Q: What does HSE give for FeVNb (Imma, #74) ((010) plane strained biaxially by -1.2%) (remark: without LO-TO splitting)?
A: The highest zone-center phonon frequency is 431 cm⁻¹.

Task: estimate the r²SCAN result for Nb$_{4}$AsP$_{3}$ (Pmm2, #25) (-4.5% biaxial strain parallel to (001), zero out-of-plane strain) (remark: without LO-TO splitting).
Answer: highest zone-center phonon frequency 427 cm⁻¹

Q: What does r²SCAN give for AlAgO$_{2}$ (P6$_{3}$/mmc, #194) (+1.5% biaxial strain parallel to (11-20), zero out-of-plane strain) (remark: without LO-TO splitting)?
A: The highest zone-center phonon frequency is 781 cm⁻¹.
In experiments on unstrained AlAgO2 (3-layer polytype, R-3m), the highest zone-centre phonon is 711 cm⁻¹ (powder, Raman).

Task: estimate the MACE-MPA-0+D3(BJ) (machine-learned potential) result for InSbS$_{4}$ (P2/m, #10) (-0.5% uniaxial strain parallel to [010]) (remark: doubtful: it relaxed to a cell whose proportions differ from the given one's by over 8%; without LO-TO splitting).
Answer: highest zone-center phonon frequency 306 cm⁻¹

Task: estimate the GGA-PBEsol result for GaIn$_{4}$BAs$_{6}$ (C222, #21) (remark: without LO-TO splitting).
Answer: highest zone-center phonon frequency 497 cm⁻¹

Q: What does GGA-PBEsol give for Au$_{2}$SrAs$_{2}$ (I4/mmm, #139) (remark: without LO-TO splitting)?
A: The highest zone-center phonon frequency is 188 cm⁻¹.

Q: What does HSE give for AuTi$_{2}$C (R3m, #160) (remark: without LO-TO splitting)?
A: The highest zone-center phonon frequency is 646 cm⁻¹.

Task: estimate the PET-OMAD-S (machine-learned potential) result for CuAgSb (F-43m, #216) ((001) plane strained biaxially by -4.5%) (remark: without LO-TO splitting).
Answer: highest zone-center phonon frequency 205 cm⁻¹

Task: estimate the GGA-PBEsol result for Al$_{3}$Fe (P4$_{2}$/mnm, #136) (constrained to the FeIn$_{3}$ lattice) (remark: without LO-TO splitting).
Answer: highest zone-center phonon frequency 288 cm⁻¹

Task: estimate the GGA-PBEsol result for SnCaAg$_{2}$Se$_{4}$ (I-42m, #121) (remark: without LO-TO splitting).
Answer: highest zone-center phonon frequency 225 cm⁻¹

Task: estimate the GGA-PBEsol result for PtMo$_{2}$Nb (P4/mmm, #123) (remark: without LO-TO splitting).
Answer: highest zone-center phonon frequency 254 cm⁻¹

Task: estimate the HSE result for Cu$_{3}$Si (Pm-3m, #221) (constrained to the Cu$_{3}$Ge lattice) (remark: without LO-TO splitting).
Answer: highest zone-center phonon frequency 227 cm⁻¹

Q: What does GGA-PBEsol give for GaAlIn2NAs3 (Pmm2) (remark: without LO-TO splitting)?
A: The highest zone-center phonon frequency is 492 cm⁻¹.

Q: What does HSE give for InScLaMg (F-43m, #216) (remark: without LO-TO splitting)?
A: The highest zone-center phonon frequency is 215 cm⁻¹.

Q: What does SevenNet-l3i5+D3(BJ) (machine-learned potential) give for Hg$_{3}$MgSSe$_{2}$Te (Cm, #8) ((100) plane strained biaxially by +1.2%) (remark: without LO-TO splitting)?
A: The highest zone-center phonon frequency is 308 cm⁻¹.

Task: estimate the GGA-PBEsol result for Cd1 Cu2 S2 Se2 Ti1 (Fmm2, orthorhombic) (remark: without LO-TO splitting).
Answer: highest zone-center phonon frequency 399 cm⁻¹